In the lab, InN (P63mc) shows a Vickers hardness of 11.2 GPa and a Debye temperature of 674 K (300 K). In the lab, InN (P63mc) shows a C44 of 55 GPa (film, grazing-incidence inelastic x-ray scattering). We ran DFT-PBEsol on wurtzite InN and found that its stiffness matrix element C44 is 47.20 GPa, its ν (Hill average) is 0.327, its empirically estimated Vickers hardness is 8.029 GPa, its polycrystalline longitudinal sound velocity is 5.467 km s⁻¹, its transverse sound velocity vt of the polycrystalline aggregate is 2.774 km s⁻¹ and its ΘD (elastic) is 371.4 K.
We ran DFT (LDA) on InGaP₂ (R3m) (on the lattice of InGaAs2) and found that its stiffness matrix element C44 is 33.86 GPa, its ν (Hill average) is 0.171, its polycrystalline longitudinal sound velocity is 4.776 km s⁻¹, its transverse sound velocity vt of the polycrystalline aggregate is 3.010 km s⁻¹ and its ΘD (elastic) is 336.6 K.
Experiment gives NbN (Fm-3m) a C44 of 117 GPa (295 K, neutron scattering), a Poisson's ratio of 0.26 (sound velocity) and a Debye temperature of 363 K (calorimetric, heat capacity). Experiment gives NbN (hexagonal epsilon-NbN, P63/mmc) a longitudinal speed of sound of 8.77 km/s (ceramic, 300 K, ultrasonic interferometry) and a transverse speed of sound of 4.91 km/s (ceramic, 300 K, ultrasonic interferometry). When NbN (Fm-3m) is calculated with revPBE, the stiffness matrix element C44 is 72.70 GPa, the ν (Hill average) is 0.322, the polycrystalline longitudinal sound velocity is 7.511 km s⁻¹, the transverse sound velocity vt of the polycrystalline aggregate is 3.846 km s⁻¹ and the ΘD (elastic) is 578.4 K.
When LiPdIn₂ (Fm3̄m) is calculated with DFT-PBE, the stiffness matrix element C44 is 47.24 GPa, the ν (Hill average) is 0.330, the polycrystalline longitudinal sound velocity is 3.633 km s⁻¹, the transverse sound velocity vt of the polycrystalline aggregate is 1.830 km s⁻¹ and the ΘD (elastic) is 232.0 K.
When Cd5S3Te2 (R3m) is calculated with PET-OMat-S (machine-learned potential), the stiffness matrix element C44 is 12.48 GPa, the ν (Hill average) is 0.351, the polycrystalline longitudinal sound velocity is 3.533 km s⁻¹, the transverse sound velocity vt of the polycrystalline aggregate is 1.694 km s⁻¹ and the ΘD (elastic) is 182.5 K.
When VN (Fm-3m) is measured, the Poisson's ratio is 0.256 (film, VRH average of measured elastic constants). When VN (cubic, Fm-3m) is measured, the C44 is 138 GPa (epitaxial single-crystal film on MgO(001), 1.2 um thick, SAW velocity directional variation). When unstrained VN (NaCl type, Fm-3m) is measured, the Debye temperature is 527 K (298 K, diffraction, X-ray Debye-Waller factors). We ran DFT-PBE on δ-VN (on the lattice of VC) and found that its stiffness matrix element C44 is 122.5 GPa, its max. atomic spin moment ms is 0.001 μ_B, its ν (Hill average) is 0.278, its polycrystalline longitudinal sound velocity is 8.926 km s⁻¹, its transverse sound velocity vt of the polycrystalline aggregate is 4.952 km s⁻¹ and its ΘD (elastic) is 790.7 K.
We ran PET-OMAD-S (machine-learned potential) on TaNbC₂ (P3m1) and found that its stiffness matrix element C44 is 186.7 GPa, its ν (Hill average) is 0.285, its polycrystalline longitudinal sound velocity is 6.536 km s⁻¹, its transverse sound velocity vt of the polycrystalline aggregate is 3.581 km s⁻¹ and its ΘD (elastic) is 534.7 K.
When B₂NP (P6̄m2) is calculated with rev-vdW-DF2, the stiffness matrix element C44 is 8.92 GPa and the ν (Hill average) is 0.293.
We ran PBE+D3 on Ag₂FBr (P4/nmm) (remark: doubtful: the cell is unstable against strain in DFT) and found that its stiffness matrix element C44 is 3.97 GPa, its ν (Hill average) is 0.410, its polycrystalline longitudinal sound velocity is 2.932 km s⁻¹, its transverse sound velocity vt of the polycrystalline aggregate is 1.146 km s⁻¹ and its ΘD (elastic) is 142.1 K.
Experimentally, Nb (Im-3m) has a C44 of 28 GPa (bcc, single crystal, ultrasonic). We ran LAK on Nb (Im3̄m) and found that its stiffness matrix element C44 is 15.90 GPa.
When Lu₃Sc₅Se (P6̄2m) is calculated with PET-OMat-S (machine-learned potential), the stiffness matrix element C44 is 37.61 GPa, the ν (Hill average) is 0.258, the polycrystalline longitudinal sound velocity is 3.849 km s⁻¹, the transverse sound velocity vt of the polycrystalline aggregate is 2.197 km s⁻¹ and the ΘD (elastic) is 249.2 K.
In the lab, Pt (Fm-3m) shows a C44 of 76.5 GPa (fcc), a Poisson's ratio of 0.39 (fcc, 293 K), a longitudinal speed of sound of 3.96 km/s (polycrystal, 293 K), a transverse speed of sound of 1.76 km/s and a Debye temperature of 225 K. We ran DFT-r2SCAN on fcc Pt and found that its stiffness matrix element C44 is 53.77 GPa, its ν (Hill average) is 0.415, its polycrystalline longitudinal sound velocity is 4.001 km s⁻¹, its transverse sound velocity vt of the polycrystalline aggregate is 1.521 km s⁻¹ and its ΘD (elastic) is 206.9 K.